crystal, space group, theory, remark, result, experiment
BaSn3O4, No. 190, HSE06, -, "calculated smallest direct band-gap energy Eg,dir 2.56 eV", -
KCaBiCl6, No. 4, HSE06, -, "calculated smallest direct band-gap energy Eg,dir 5.03 eV; mass density 2.91 g/cc; decomposition energy ΔEd (compound minus competing phases) 37 meV atom⁻¹", -
ordered In0.75Ga0.25Sb, No. 215, HSE06, -, "calculated smallest direct band-gap energy Eg,dir 0.40 eV", -
PrScS3, No. 62, HSE06, 4f levels left out, "calculated smallest direct band-gap energy Eg,dir 2.85 eV", -
Ca2Al3O6F, No. 2, HSE06, -, "calculated smallest direct band-gap energy Eg,dir 6.37 eV", -
In2SbP, I-42d, HSE06, -, "calculated smallest direct band-gap energy Eg,dir 0.70 eV; calculated SOC-corrected band gap 0.58 eV; mass density 5.30 g/cc; decomposition energy ΔEd (compound minus competing phases) 27 meV atom⁻¹", -
CdSnGeAsP, P1, HSE06, -, "calculated smallest direct band-gap energy Eg,dir 0.88 eV; mass density 5.65 g/cc; decomposition energy ΔEd (compound minus competing phases) 102 meV atom⁻¹", -
glaserite-type Tl2MoO4, P-3m1, HSE06, -, "calculated smallest direct band-gap energy Eg,dir 4.25 eV", -
CsTlTe5, No. 63, HSE06, -, "calculated smallest direct band-gap energy Eg,dir 0.70 eV", -
La3AlO6, No. 36, HSE06, -, "calculated smallest direct band-gap energy Eg,dir 5.89 eV; mass density 5.79 g/cc; decomposition energy ΔEd (compound minus competing phases) 20 meV atom⁻¹", -
ordered Mg0.2Zn0.8Te, No. 156, HSE06, -, "calculated smallest direct band-gap energy Eg,dir 2.23 eV; calculated SOC-corrected band gap 1.92 eV", -
LaBi3Ti3O12, Pc, HSE06, -, "calculated smallest direct band-gap energy Eg,dir 3.97 eV; calculated SOC-corrected band gap 3.71 eV", -
ThTa2O7, C2/m, HSE06, -, "calculated smallest direct band-gap energy Eg,dir 4.27 eV", -
KLuO2, No. 166, HSE06, -, "calculated smallest direct band-gap energy Eg,dir 5.38 eV; mass density 6.64 g/cc; decomposition energy ΔEd (compound minus competing phases) -158 meV atom⁻¹", -
Cu2CdGeTe2S2, No. 5, HSE06, -, "calculated smallest direct band-gap energy Eg,dir 1.09 eV", -
ordered ZnSnSb1.5P0.5, No. 5, HSE06, -, "calculated smallest direct band-gap energy Eg,dir 0.62 eV", -
LaSc(BO3)2, No. 148, HSE06, -, "calculated smallest direct band-gap energy Eg,dir 6.66 eV; calculated SOC-corrected band gap 6.65 eV; mass density 4.24 g/cc; decomposition energy ΔEd (compound minus competing phases) 12 meV atom⁻¹", -
MgZn2Se3, No. 9, HSE06, -, "calculated smallest direct band-gap energy Eg,dir 2.84 eV", -
InTa3O9, No. 11, HSE06, -, "calculated smallest direct band-gap energy Eg,dir 4.58 eV; calculated SOC-corrected band gap 4.49 eV", -
PrAl3(BO3)4, R32, HSE06, 4f levels left out, "calculated smallest direct band-gap energy Eg,dir 7.17 eV", -
anti-PbCl2-type Rb2S, -, HSE06+D3, -, "calculated smallest direct band-gap energy Eg,dir 3.30 eV; mass density 3.47 g/cc", Rb2S (Fm-3m): density 2.912 g/cm³ (298 K)
PrNHCl, No. 62, HSE06, 4f levels left out, "calculated smallest direct band-gap energy Eg,dir 4.53 eV", -
cubic perovskite LaGaO3, -, HSE06, -, "calculated smallest direct band-gap energy Eg,dir 5.00 eV; mass density 7.34 g/cc; decomposition energy ΔEd (compound minus competing phases) 65 meV atom⁻¹", "LaGaO3 (orthorhombic perovskite, Pnma): band gap 4.4 eV; LaGaO3 (perovskite, Pnma): density 7.208 g/cm³ (from unit-cell volume)"
CaAl2Si2-type BaCd2As2, P-3m1, r2SCAN, -, "calculated smallest direct band-gap energy Eg,dir 0.72 eV", "band gap 0.4 eV (CaAl2Si2-type trigonal, ceramic, four-probe electrical resistivity versus temperature)"